Task: estimate the PBEsol+SOC result for tetragonal MnIr8 [No. 139].
Answer: magnetic moment 0.2 μ_B/atom

Task: estimate the PBEsol result for rhombohedral Gd2Rh3Al [No. 166] (5 GPa).
Answer: magnetic moment 2.3 μ_B/atom

Task: estimate the LDA result for rhombohedral LiFeHfTiO6 [No. 146].
Answer: magnetic moment 0.5 μ_B/atom

Task: estimate the LDA (VWN) result for tetragonal CaMnO2 [No. 123] (remark: not the ground state).
Answer: magnetic moment 0.8 μ_B/atom

Q: What does HSE12s give for orthorhombic Co3Pd4Ni [No. 25] (+1% strain along the [010] axis, no transverse cell relaxation)?
A: The magnetic moment is 1.2 μ_B/atom.

Q: What does PBEsol+SOC give for cubic UAu4Al [No. 216]?
A: The magnetic moment is 0.4 μ_B/atom.

When DyCo3B2 (P6/mmm) is measured, the saturation moment per atom is 1.573 μB (magnetization at 4.2 K up to 7 T).
Q: What does PBEsol+SOC give for hexagonal DyCo3B2 [No. 191]?
A: The magnetic moment is 0.9 μ_B/atom.

Task: estimate the vdW-DF2 result for hexagonal VTe2 [No. 186] (ε_biax = +2.25% in the (0001) plane).
Answer: magnetic moment 0.4 μ_B/atom